First-principles data

HSE06+D3(BJ) predicts that a neutral Zn vacancy in Mg2CdZn3O6 (space group R3, no. 146) (simulation box of 24 atoms) has a calculated widest gap near the Fermi level of 1.677 eV, a calculated gap between filled and empty levels of 0.000 eV, a net spin moment of the cell of 2 μB and a largest spin moment on one atom of 0.592 μB.

Experiment gives Al0.5Ga1.5O3 (alloy, monoclinic beta, C2/m) a band gap of 5.15 eV (film, XPS energy loss onset). HSE06@PBE predicts that S substituting for O (site 2 of 6) in Ga3AlO6 (space group Cm, no. 8) (1-in-18 replacement) has a calculated widest gap near the Fermi level of 2.802 eV and a calculated gap between filled and empty levels of 2.802 eV.

DFT-HSE06 gives B substituting for Si (site 1 of 2) in Si3GeO8 (space group C2, no. 5) (1-in-12 replacement) a calculated widest gap near the Fermi level of 5.291 eV, a calculated gap between filled and empty levels of 1.248 eV, a net spin moment of the cell of 1 μB and a largest spin moment on one atom of 0.339 μB.

Measurements on B (phase not stated) find a band gap of 1.6 eV (298 K, indirect). rev-vdW-DF2 predicts that α-B (space group R-3m) has a calculated widest gap near the Fermi level of 1.579 eV and a calculated gap between filled and empty levels of 1.579 eV.

DFT-HSE06 gives Bi substituting for Sr in Sr2ZnN2 (space group I4/mmm, no. 139) (1-in-10 replacement) (remark: doubtful) a calculated widest gap near the Fermi level of 0.752 eV.

DFT-HSE06 predicts that Al2PAs (space group P3m1, no. 156) (with +1.2% equibiaxial strain applied parallel to (0001)) has a calculated widest gap near the Fermi level of 2.517 eV and a calculated gap between filled and empty levels of 2.517 eV.

DFT-PBE gives rhombohedral LaFeO3 (space group R-3c) a calculated widest gap near the Fermi level of 0.646 eV and a calculated gap between filled and empty levels of 0.646 eV.

In experiments on HfTiO4 (orthorhombic, Pbcn), the optical gap is 3.42 eV (nanostructure, nanocrystalline sputtered film, allowed indirect transition, optical transmission). DFT-HSE06 gives Pd substituting for Ti in HfTiO4 (space group I-4m2, no. 119) (1-in-5 replacement) a calculated widest gap near the Fermi level of 3.020 eV and a calculated gap between filled and empty levels of 3.020 eV.

In the lab, GaAlO3 (alloy, R-3c) shows a band gap of 6.45 eV (film, XPS energy-loss onset). DFT-PBE gives a neutral O vacancy (site 2 of 2) in GaAlO3 (space group R32, no. 155) (simulation box of 40 atoms) a calculated widest gap near the Fermi level of 3.087 eV and a calculated gap between filled and empty levels of 3.087 eV.

DFT-PBE gives Ba substituting for Cs (15-fold site) in Cs4PdPtC4 (space group P-3m1, no. 164) (25% Ba substitution) (remark: doubtful: the moment doesn't fit the electron count, so bands are partly filled on this k-mesh) a calculated widest gap near the Fermi level of 1.129 eV and a calculated gap between filled and empty levels of 0.000 eV.

DFT-HSE06 gives In substituting for Li in Na2LiSbO4 (space group P-6m2, no. 187) (-1% biaxial strain in the (0001) plane (indexed on the ordered cell), 1 in 4) a calculated widest gap near the Fermi level of 0.642 eV and a calculated gap between filled and empty levels of 0.395 eV.

DFT-PBE predicts that a neutral As vacancy (site 1 of 4) in GaAl5As6 (space group Pmm2, no. 25) (simulation box of 24 atoms) (remark: doubtful: the moment doesn't fit the electron count, so bands are partly filled on this k-mesh) has a calculated widest gap near the Fermi level of 0.297 eV and a calculated gap between filled and empty levels of 0.000 eV.

r2SCANh gives GeSi2N4 (space group R3m, no. 160) a calculated widest gap near the Fermi level of 3.900 eV and a calculated gap between filled and empty levels of 3.900 eV.

HSE06@PBE predicts that Ga substituting for Al (next to 1 As and 3 Sb) in Al6As2PSb3 (space group P31m, no. 157) (1-in-18 replacement) has a calculated widest gap near the Fermi level of 1.040 eV and a calculated gap between filled and empty levels of 1.040 eV.

GLLB-SC gives Zn4Te2SeS (space group P-42m, no. 111) a calculated widest gap near the Fermi level of 1.827 eV and a calculated gap between filled and empty levels of 1.827 eV.

DFT-PBEsol predicts that YScInN3 (space group P3m1, no. 156) has a calculated widest gap near the Fermi level of 0.901 eV and a calculated gap between filled and empty levels of 0.901 eV.

B3LYP gives a neutral Sc antisite on the Y site (site 3 of 3) in Y3Sc2GaN6 (space group P3m1, no. 156) (simulation box of 36 atoms) a calculated widest gap near the Fermi level of 1.803 eV and a calculated gap between filled and empty levels of 1.803 eV.

DFT-r2SCAN gives N substituting for O (next to 2 Mg and 2 Ti) in MgZrTiO5 (space group Amm2) (5% N) a calculated widest gap near the Fermi level of 1.433 eV and a calculated gap between filled and empty levels of 1.411 eV.

When undoped SiO2 (amorphous, fused silica) is measured, the band gap is 9.0 eV (298 K). DFT-PBEsol gives a neutral O vacancy (site 3 of 3) in SiO2 (space group Ima2) (48-atom cell) a calculated widest gap near the Fermi level of 5.253 eV and a calculated gap between filled and empty levels of 5.253 eV.

In experiments on undoped CsCl (Pm-3m), the band gap is 8.3 eV. HSE06@PBE gives I substituting for Cl in alpha-CsCl (space group Pm-3m) (1 in 16) a calculated widest gap near the Fermi level of 6.006 eV and a calculated gap between filled and empty levels of 6.006 eV.

DFT-PBEsol predicts that a neutral O vacancy (site 1 of 4) in CaGa4O7 (space group C2/c, no. 15) (simulation box of 24 atoms) has a calculated widest gap near the Fermi level of 2.442 eV and a calculated gap between filled and empty levels of 2.442 eV.

DFT-PBE predicts that a neutral Ge vacancy (site 1 of 3) in SiGe3N4O2 (space group P1) (30-atom cell) (remark: doubtful: the moment doesn't fit the electron count, so bands are partly filled on this k-mesh) has a calculated widest gap near the Fermi level of 2.037 eV and a calculated gap between filled and empty levels of 0.000 eV.

HSE06@PBE predicts that Zn2SSe (space group P3m1, no. 156) has a calculated widest gap near the Fermi level of 2.619 eV and a calculated gap between filled and empty levels of 2.619 eV.

DFT-PBE gives neutral interstitial Li in Li2ClBr (space group P4/mmm, no. 123) (simulation box of 32 atoms) a calculated widest gap near the Fermi level of 4.333 eV and a calculated gap between filled and empty levels of 0.729 eV.